First-principles data

Experimentally, CdGeAs2 (I-42d) has a bulk modulus of 69.7 GPa. PET-MAD, Reuss's bound at 300 K, on a structure that the potential relaxed and DFT didn't gives chalcopyrite CdGeAs2 a bulk modulus of 60 GPa. r2SCAN+D4 predicts that Ca4GdO10B3 (space group Cm) has a bulk modulus of 110 GPa. BEEF-vdW predicts that intermetallic GdPdBi (space group F-43m) has a bulk modulus of 67 GPa. Experiment gives BaMoO4 (I41/a) a bulk modulus of 56 GPa (scheelite, high-pressure synchrotron powder X-ray diffraction). PBEsol, under hydrostatic pressure gives scheelite-type BaMoO4 (space group I41/a) a bulk modulus of 63 GPa.